Computed values

BaPb (space group Cmcm) / TPSS / theoretical VBM–CBM gap 0.00 eV
Bi₂Se₂Te, 2D sheet, +2% in-plane biaxial strain / LDA / ΔE vs. the undeformed cell 5.739 meV per atom / mean normal membrane stress (tension positive) 1.511 N/m
HfZrS4 (space group P4/mmm) / GGA-PBE / average volume per atom 20.2 Å³ per atom
SrRuO3 (space group Imma) / GGA-PBE / electronic density of states near the Fermi level (within about 0.2 eV) 0.414 states/eV per atom / spin polarization P close to the Fermi level -37.04 % / largest on-site spin moment 1.308 Bohr magnetons [experiment: SrRuO3 (Pnma): ordered moment = 1.4 μB (for Ru, at a low temperature, by neutron diffraction, on a powder)]
rock-salt yttrium phosphide (space group Fm3̄m) / GGA-PBE / mass density 4.371 g/cm3 / average nearest-neighbour interatomic distance 2.834 Å / unit cell dimension a 5.669 Å / mean distance d_avg of the 6 nearest atoms from the P site 2.834 Å [experiment: density = 4.32 g/cm³ (X-ray), a = 5.661 Å (NaCl type)]
ZrSnS₄, 2D sheet, uniaxial strain εyy = +1.5%, y in-plane and ⊥ shortest lattice vector / GGA-PBEsol / unit cell dimension a 3.621 Å / b 6.473 Å / average nearest-neighbour interatomic distance 2.545 Å / thickness d from the bottommost to the topmost atom 2.908 Å / smallest first-neighbour distance of zirconium 2.543 Å / distance from zirconium to the furthest atom in its first coordination sphere 2.624 Å
InAlS₃ (space group Cm), -2% [010] uniaxial strain / PBE+D3(BJ) (remark: without LO-TO splitting) / highest Γ-point phonon frequency 412 cm-1
Ge₃Si₃N₈ (space group Imm2), (001) in-plane biaxial strain of -1.5% / GGA-PBEsol / average in-plane normal stress (+ tensile, − compressive) -7.902 GPa
TiPS₃ (space group R3̄), (0001) in-plane biaxial strain of +2% / LDA / electronic density of states near the Fermi level (within about 0.2 eV) 0.542 states/eV per atom / spin polarization P close to the Fermi level 7.77 % / largest on-site spin moment 0.347 Bohr magnetons
HfTiI₈ (space group P2), -0.5% [010] uniaxial strain / PBE+D3(BJ) / distance from iodine to the furthest atom in its first coordination sphere 2.984 Å / average strain perpendicular to the loading direction 0.101 %
LaYHf₂O₇ (space group Imma), (100) in-plane biaxial strain of +1% / GGA-PBEsol / theoretical minimum direct energy gap 3.675 eV
anatase-type tin dioxide, (100) in-plane biaxial strain of -1.5% / GGA-PBEsol / cell parameter along the c axis 10.11 Å / mass density 6.178 g/cm3 / average nearest-neighbour interatomic distance 2.043 Å / smallest first-neighbour distance of tin 2.034 Å / distance from tin to the furthest atom in its first coordination sphere 2.081 Å / strain perpendicular to the (100) plane 0.954 % [experiment: unstrained SnO2 (phase not stated): density = 6950 kg/m³ (tetragonal)]
GeSi₄C₅ (space group Cm) / HSE06@PBE / theoretical minimum direct energy gap 2.939 eV
KLiMoN2 (space group P-4m2) / PET-OMat-S (machine-learned potential) (remark: without LO-TO splitting) / highest Γ-point phonon frequency 652 cm-1
bismuth phosphide (BiP) (space group F4̄3m) / MACE-MPA-0 (machine-learned potential) / formation energy per atom 0.30 eV/atom
InGaO3 (space group P63/mmc) / SevenNet-l3i5 (machine-learned potential) / average volume per atom 12.0 Å³ per atom [experiment: volume = 11.42 Å³/atom (diffraction)]
21R-SiC (space group R3m), +2% biaxial strain in the (0001) plane / r²SCAN / electron effective mass 0.42 m_0 [experiment: unstrained SiC (alpha, wurtzite, P63mc): electron mass = 0.6 m_e (300 K)]
WMo2 (space group C2/m), +3.6% shear strain between [010] and [001] / GGA-PBEsol / electronic density of states near the Fermi level (within about 0.2 eV) 0.552 states/eV per atom / ΔE vs. the undeformed cell 9.704 meV per atom / shear stress component 5.421 GPa
La₂PbS₄ (space group I4̄2d) / GGA-PBEsol / unit cell dimension a 8.685 Å / cell parameter along the c axis 8.643 Å / mass density 6.248 g/cm3 / average nearest-neighbour interatomic distance 2.900 Å / smallest first-neighbour distance of lanthanum 2.888 Å / distance from lanthanum to the furthest atom in its first coordination sphere 3.113 Å
RhNiCu (space group I4mm), (001) in-plane biaxial strain of +1% / GGA-PBE / average volume per atom 12.5 Å³ per atom
Ru₅Co (space group P3̄m1), (0001) in-plane biaxial strain of -1.5% / GGA-PBE / strain perpendicular to the (0001) plane 0.813 %
Sc₃InGa₂N₆ (space group P3m1) / r²SCAN / formation energy per atom -1.11 eV/atom
ZnPb₃O₄ (space group P4mm), +0.5% [100] uniaxial strain / HSE06@PBE / theoretical VBM–CBM gap 2.34 eV
Sn3GeSi2N8 (space group Pm) / MACE-MPA-0 (machine-learned potential) / lowest zone-center optical phonon frequency (negative if imaginary) -69.81 cm-1